Calculated properties

A (110) slab of cubic VMn (space group Pm-3m, cubic) (8.1 Å film) was studied in PBE (remark: doubtful), where its WF equals 4.74 eV.

Within GFN1-xTB (tight binding), SnSi6C7 (space group R3m) is found to have a G_Hill of 125.8 GPa, a Hill Young's modulus EH of 312.4 GPa, a c11 of 397.7 GPa and a c12 of 127.5 GPa.

Within MACE-MPA-0 (machine-learned potential), a (11-20) slab of rhombohedral CdMgSSe (space group R3m, rhombohedral) (4.2 Å film) is found to have a surface formation energy of 0.30 J/m2.

A (110) slab of orthorhombic TiGeSi (space group F222, orthorhombic) (8.5 Å film) was studied in PBE, where its average nearest-neighbor distance equals 2.548 Å, its separation of the film's two opposite outermost atomic planes equals 7.614 Å and its shortest interatomic distance equals 2.505 Å.

A (010) slab of orthorhombic TiSiO4 (space group Cmmm, orthorhombic) (6.3 Å film) was studied in PBEsol, where its E_vac − E_CBM equals 6.33 eV.

Within LDA, a substitutional S impurity at the P site (SP) in rhombohedral CdSnPSb (space group R3m, rhombohedral) (1 in 7) (remark: doubtful: it includes the strain energy of another functional's geometry) is found to have a substitution energy E_sub of -1.04 eV.

monoclinic MgCd2Zn3O6 (space group C2, monoclinic) was studied in MACE-MPA-0 (machine-learned potential), where its formation energy per atom equals -1.61 eV/atom.

Within PBEsol, a neutral Zn monovacancy (VZn) (next to 1 S and 3 Se) in trigonal Zn3SSe2 (space group P3m1, trigonal) (24-atom cell) is found to have a mean outward relaxation of the nearest neighbours around the defect of -0.122 Å and a maximum host-atom displacement of 0.138 Å.

Within PBEsol+D3, orthorhombic InSe (space group Pnnm, orthorhombic) is found to have a V/N of 25.2 A^3/atom.

Within r2SCAN, tetragonal FeCoNi (space group I4mm, tetragonal) is found to have a N(E) within ~0.4 eV of EF of 0.766 states/eV per atom, a spin polarisation near the Fermi level of -66.56 % and a largest local spin magnetic moment μ_spin of 2.875 μ_B.

A substitutional O impurity at the N site (ON) in orthorhombic KCNS (space group Pbcm, orthorhombic) (1 in 8) was studied in PBEsol (remark: doubtful), where its calculated largest gap near EF equals 1.661 eV.

Within PBEsol, the (110) surface of HfTiN2 (space group P4/mmm) (8.8 Å film) is found to have a N(E) within ~0.2 eV of EF of 0.503 states/eV per atom.

triclinic W12TaMo (space group P-1, triclinic) was studied in PBEsol, where its bulk elastic modulus equals 313 GPa.

Bi substituting for Se (next to 1 Mo and 2 W) in a sheet of WMoS2Se2 (1 in 12) was studied in PBE (remark: doubtful), where its IP equals 5.67 eV.

rhombohedral Bi3Se4 (space group R-3m, rhombohedral) was studied in PET-OMat-S (machine-learned potential) (remark: doubtful: it includes the strain energy of another functional's geometry), where its formation energy per atom equals -0.29 eV/atom. In the lab, it shows a formation enthalpy of -204.5 kJ/mol (powder, 298 K, EMF of concentration cells).

Within BLYP, a neutral Ru vacancy (next to 4 Nb and 8 Ru) in TaNbRu6 (space group P4/mmm) (32-atom cell) is found to have a N(E) within ~0.4 eV of EF of 1.069 states/eV per atom.

A substitutional Sb impurity at the Ge site (SbGe) in trigonal GeSi11 (space group P3m1, trigonal) (1 in 4) was studied in r2SCAN (remark: doubtful: it includes the strain energy of another functional's geometry), where its substitution energy E_sub equals 1.17 eV.

Within PBEsol, Hg2CdTe3 (space group C2) is found to have an a of 7.795 Å, a lattice constant b of 4.537 Å, a unit-cell edge length c of 10.22 Å, a density of 8.245 g/cm³, an average nearest-neighbor distance of 2.744 Å and an avg. distance from Cd to its 4 NNs of 2.854 Å.

A substitutional vanadium impurity at the Ti site (next to 6 N) in orthorhombic Ti2Nb2CN3 (space group Pmmm, orthorhombic) (1 in 8) was studied in LDA (remark: doubtful: it includes the strain energy of another functional's geometry), where its substitution energy E_sub equals 1.82 eV.

tetragonal Cu2AlN2I (space group I-4m2, tetragonal) was studied in PET-OMAD-S (machine-learned potential), where its formation energy per atom equals -0.06 eV/atom.

Within PET-OMat-S (machine-learned potential), a neutral Ag vacancy in AgH (space group P3m1) (36-atom cell, H-rich) is found to have a ΔEf of 0.67 eV.

A freestanding sheet of α-GeS (2 layers) was studied in rev-vdW-DF2, where its E_vac − E_CBM equals 3.70 eV. Experimentally, GeS (Pnma) has an electron affinity of 4.11 eV (photoemission ionisation energy minus band gap).

N substituting for O (next to 2 Al and 2 Y) in YAlO3 (space group R32) (8.33% N) was studied in r2SCAN, where its calculated largest gap near EF equals 2.638 eV and its calculated occupied-unoccupied gap equals 1.333 eV.

A freestanding sheet of monoclinic HfZrSe2Te2 (space group Pm, monoclinic) (2 layers) was studied in PBE+D3(BJ), where its average nearest-neighbor distance equals 2.736 Å, its thickness between the outermost atoms equals 9.778 Å and its mean interlayer distance equals 6.377 Å.